| crystal | symmetry | case | method | remark | result | experimental value |
|---|---|---|---|---|---|---|
| tetragonal In4PN2Sb | P-4m2 | - | PET-OMAD-S (machine-learned potential) | - | volume 22 Å³ per atom | - |
| tetragonal AlLa2Mg | P4/mmm | - | HSE | - | calculated band gap 0.0 eV | - |
| hexagonal AlCu6Ge | P-6m2 | - | SevenNet-0 (machine-learned potential) | - | lowest optical phonon at the zone centre (negative if imaginary) 63.28 cm⁻¹ | - |
| cubic RuNbWV | F-43m | - | r²SCAN | - | density of states within about 0.2 eV of the Fermi level 0.586 states/eV per atom; shear modulus (Hill average) 116.9 GPa; Young's modulus (Hill average) 304.2 GPa; elastic constant C11 464.2 GPa; elastic constant C12 150.7 GPa; elastic constant C44 95.88 GPa | - |
| trigonal LaH2I | P-3m1 | sheared by +5.4% between the [11-20] and [0001] axes | rVV10 | without LO-TO splitting | highest zone-center phonon frequency 1023 cm⁻¹ | - |
| AgZn2AlTe4 | I-42m | at 1.5 GPa | r²SCAN | - | lowest optical phonon at the zone centre (negative if imaginary) 41.23 cm⁻¹ | - |
| rhombohedral Ga3In2AsP4 | R3m | - | GGA-PBEsol | doubtful: the gap is so narrow that the bands may be inverted | hole mass (harmonic mean over directions) 0.134 m_e | - |
| orthorhombic yttrium diboride | Cmcm | - | HSE12+SOC | - | calculated band gap 0.0 eV | YB2 (P6/mmm): band gap = 0 eV (metallic, no gap) |
| monoclinic GeBiTe2Se | C2 | - | r²SCAN+D3(BJ) | - | density 6.326 g/cm³; mean distance to the nearest neighbour 2.584 Å; lattice constant a 7.210 Å; lattice constant b 12.38 Å; lattice constant c 7.241 Å; β of the conventional cell 90.22 ° | - |
| Li2Ca2PAs | P-6m2 | - | LDA | - | elastic constant C13 28.25 GPa; elastic constant C33 77.97 GPa; elastic constant C44 47.14 GPa; Poisson's ratio (Hill average) 0.179; longitudinal speed of sound in a polycrystal 6.242 km/s; transverse speed of sound in a polycrystal 3.904 km/s | - |
| monoclinic scandium orthoniobate | C2/m | constrained to the AlNbO4 lattice | r²SCAN | - | calculated band gap 4.0 eV | unstrained ScNbO4 (monoclinic wolframite-type, P2/c): band gap = 4.8 eV (powder, UV-vis diffuse reflectance) |
| trigonal tricalcium dinitride | P-3m1 | - | r²SCAN | - | volume 17 Å³ per atom | - |